Calculated properties

DFT-PBE run on TiSi2O6 in C2 finished: cell volume per atom = 15.3 Å^3/atom
EAM (force field) run on Al3Cu3Ag2 in C2/m, under 2 GPa finished: cell volume per atom = 15.1 Å^3/atom
DFT (LDA) run on InI3 in P21/c finished: cell volume per atom = 38.5 Å^3/atom
DFT (LDA) run on CuYTe2 in P3m1, (10-10)-plane biaxial strain: +1.2% finished: cell volume per atom = 26.9 Å^3/atom
DFT-PBE run on InBPSb in R3m finished: cell volume per atom = 22.3 Å^3/atom
MACE-MPA-0 (machine-learned potential) run on KLaSn2O6 in I-42m, -0.75% biaxial strain in the (001) plane finished: cell volume per atom = 13.5 Å^3/atom
DFT-PBE run on Fe4Mn in I4/mmm (remark: doubtful) finished: cell volume per atom = 11.3 Å^3/atom
DFT-PBEsol run on AlGa2In3P6 in P3m1, (0001)-plane biaxial strain: -2.4% finished: cell volume per atom = 22.0 Å^3/atom
r²SCAN+D3(BJ) run on Sn3TiSe8 in P2/m, (100)-plane biaxial strain: +1.5% finished: cell volume per atom = 25.7 Å^3/atom
DFT-PBEsol run on Ti2WHfSi4 in Pm finished: cell volume per atom = 14.9 Å^3/atom
PBE+D3(BJ) run on In2SeS in R3m, (0001)-plane biaxial strain: -0.75% finished: cell volume per atom = 27.5 Å^3/atom
PBE+U run on CrIr2Ba3O9 in P63/mmc finished: cell volume per atom = 13.8 Å^3/atom
DFT-PBE run on Co4GeSi3 in R3, +0.5% biaxial strain in the (0001) plane finished: cell volume per atom = 11.4 Å^3/atom
DFT (LDA) run on NiFe3Li4O8 in R-3m finished: cell volume per atom = 7.8 Å^3/atom
SevenNet-0 (machine-learned potential) run on MgCdSn2O6 in R3, +1.5% biaxial strain in the (10-10) plane finished: cell volume per atom = 12.8 Å^3/atom
DFT (LDA) run on L10 ZnNi finished: cell volume per atom = 11.0 Å^3/atom; vs observed: volume 12.19 Å³/atom (diffraction)
PBE+U run on Ir12Gd2Sb7 in P-6 finished: cell volume per atom = 19.0 Å^3/atom
DFT-PBEsol run on RbNaO8I2 in R-3m finished: cell volume per atom = 17.5 Å^3/atom
DFT-r2SCAN run on HfTaN2 in C2 finished: cell volume per atom = 11.1 Å^3/atom
DFT-PBE run on Pt2In3Ga in P-4m2, -1% uniaxial strain along [100] finished: cell volume per atom = 21.4 Å^3/atom
PET-OMat-S (machine-learned potential) run on GaAlP2 in P3m1 finished: cell volume per atom = 20.9 Å^3/atom
Stillinger-Weber (force field) run on ZnHgS2 in P3m1, uniaxial strain ∥ [11-20]: +1.5% finished: cell volume per atom = 22.4 Å^3/atom
WC run on zirconium orthosilicate in I41/amd finished: cell volume per atom = 10.9 Å^3/atom; vs observed: volume 10.94 Å³/atom (diffraction)
TPSS run on sodium iodide in Fm-3m finished: cell volume per atom = 34.4 Å^3/atom; vs observed: volume 33.90 Å³/atom (diffraction)
DFT-PBE run on ZnMgO2 in P3m1, uniaxial strain ∥ [1-100]: -0.5% finished: cell volume per atom = 12.3 Å^3/atom
DFT-PBEsol run on cuprous selenide in Pn-3m finished: cell volume per atom = 22.8 Å^3/atom; vs observed: Cu2Se (F-43m): volume 16.60 Å³/atom (diffraction)
vdW-DF-cx run on Nb2Ta2HfN5 in R-3m finished: cell volume per atom = 10.8 Å^3/atom
DFT-PBEsol run on PbHg2P2 in Cmcm finished: cell volume per atom = 23.2 Å^3/atom
rev-vdW-DF2 run on Ge2As2Te5 in P-3m1, under 2 GPa finished: cell volume per atom = 26.5 Å^3/atom
r²SCAN+D3(BJ) run on NbMoS3Se in P3m1, at 1 GPa finished: cell volume per atom = 18.9 Å^3/atom
DFT-PBEsol run on InGa4AlSb6 in R3 finished: cell volume per atom = 29.6 Å^3/atom
PET-OMAD-S (machine-learned potential) run on gallium(III) phosphide in R-3m, (11-20)-plane biaxial strain: -1% finished: cell volume per atom = 19.8 Å^3/atom; vs observed: unstrained GaP (F-43m): volume 20.24 Å³/atom (diffraction)